1. HfTiAu2 in P4mm: r2SCAN lowest optical phonon frequency at Γ (imaginary shown as negative) 96.22 cm^-1
2. BeZn4Se5 in R3m, no. 160: PET-OMAD-S (machine-learned potential) lowest optical phonon frequency at Γ (imaginary shown as negative) 38.35 cm^-1, average κL at 300 K 14.71 W m-1 K-1, basal-plane (⊥ c) lattice thermal conductivity at T = 300 K 16.09 W m-1 K-1, orientation-averaged phonon thermal conductivity at 300 K for isotopically pure material 15.42 W m-1 K-1
3. Ba3AsBr3 in Pm-3m, no. 221: r2SCAN lowest optical phonon frequency at Γ (imaginary shown as negative) 27.85 cm^-1, signed birefringence (nε − nω) 0.000
4. Ti2Pd3Ag in P4mm, no. 99: MACE-MPA-0 (machine-learned potential) lowest optical phonon frequency at Γ (imaginary shown as negative) 84.04 cm^-1
5. B2AsN in P-4m2, no. 115, at a pressure of 8 GPa: PET-OMat-S (machine-learned potential) lowest optical phonon frequency at Γ (imaginary shown as negative) 296.6 cm^-1
6. B1 yttrium nitride, +1% (001) biaxial strain: PBEsol lowest optical phonon frequency at Γ (imaginary shown as negative) 148.8 cm^-1
7. TiSiC2 in Pmn21, no. 31: PET-MAD-S 1.6 (machine-learned potential) lowest optical phonon frequency at Γ (imaginary shown as negative) 198.2 cm^-1
8. BaCu2S2 in I41/amd, no. 141, -3% (001) biaxial strain, out-of-plane dimension fixed: PBEsol lowest optical phonon frequency at Γ (imaginary shown as negative) -30.58 cm^-1
9. TiRhAs in F-43m, no. 216: MACE-MPA-0 (machine-learned potential) lowest optical phonon frequency at Γ (imaginary shown as negative) 170.7 cm^-1
10. Ba2BiSb2 in Immm, no. 71: optB88-vdW lowest optical phonon frequency at Γ (imaginary shown as negative) 48.81 cm^-1
11. LuLi2GaS4 in I-4, no. 82: PBEsol lowest optical phonon frequency at Γ (imaginary shown as negative) 83.92 cm^-1, mean high-frequency relative permittivity 4.710, n∞ (orientational average) 2.170, signed birefringence (nε − nω) 0.058
12. Sc4Au3In in R-3m, no. 166, at a pressure of 3 GPa: r2SCAN lowest optical phonon frequency at Γ (imaginary shown as negative) 24.43 cm^-1
13. Ga4TeSeS2 in Cm, no. 8: r2SCAN+D3(BJ) lowest optical phonon frequency at Γ (imaginary shown as negative) 60.33 cm^-1
14. silver gallium selenide in P-4m2, no. 115: r2SCAN lowest optical phonon frequency at Γ (imaginary shown as negative) 37.12 cm^-1, average κL at 300 K 1.529 W m-1 K-1, basal-plane (⊥ c) lattice thermal conductivity at T = 300 K 1.756 W m-1 K-1, lattice thermal conductivity κL along c at 300 K 1.075 W m-1 K-1, orientation-averaged phonon thermal conductivity at 300 K for isotopically pure material 1.538 W m-1 K-1; vs lab value: AgGaSe2 (I-42d): thermal conductivity = 1.1 W/(m K) (single crystal, in the basal plane), thermal conductivity = 1 W/(m K) (single crystal, along c); AgGaSe2 (I-42d): thermal conductivity = 1.1 W/(m K) (295 K, earlier value)
15. MgCu2SnTe4 in I-4, no. 82: r2SCAN lowest optical phonon frequency at Γ (imaginary shown as negative) 52.74 cm^-1, average κL at 300 K 6.546 W m-1 K-1, basal-plane (⊥ c) lattice thermal conductivity at T = 300 K 6.567 W m-1 K-1, lattice thermal conductivity κL along c at 300 K 6.505 W m-1 K-1, orientation-averaged phonon thermal conductivity at 300 K for isotopically pure material 6.664 W m-1 K-1
16. Sc3Ir2Ga in P4/mmm, no. 123: PET-OMAD-S (machine-learned potential) lowest optical phonon frequency at Γ (imaginary shown as negative) 85.41 cm^-1
17. Pb4SiGe3 in P3m1, no. 156, -2.25% (10-10) biaxial strain: PBEsol lowest optical phonon frequency at Γ (imaginary shown as negative) 17.78 cm^-1
18. CaGa2P2O7 in R32, no. 155: MACE-MPA-0 (machine-learned potential) lowest optical phonon frequency at Γ (imaginary shown as negative) -42.48 cm^-1
19. Ba4ZnCd in Cmmm, no. 65: PBEsol lowest optical phonon frequency at Γ (imaginary shown as negative) 38.59 cm^-1
20. Mg8SeSTe6 in Pm: PBEsol lowest optical phonon frequency at Γ (imaginary shown as negative) 38.17 cm^-1
21. K2ScH5 in P4/mmm, no. 123: vdW-DF3-opt1 lowest optical phonon frequency at Γ (imaginary shown as negative) -131.5 cm^-1
22. YOs2GeAs in I4mm, no. 107: PBEsol lowest optical phonon frequency at Γ (imaginary shown as negative) 107.4 cm^-1
23. HfZr5Rh4Cu2 in I4mm: PBEsol lowest optical phonon frequency at Γ (imaginary shown as negative) 47.12 cm^-1
24. rocksalt calcium oxide in Fm-3m, no. 225, -1.5% axial strain in the [110] direction: PET-OMat-S+D3(BJ) (machine-learned potential) lowest optical phonon frequency at Γ (imaginary shown as negative) 266.7 cm^-1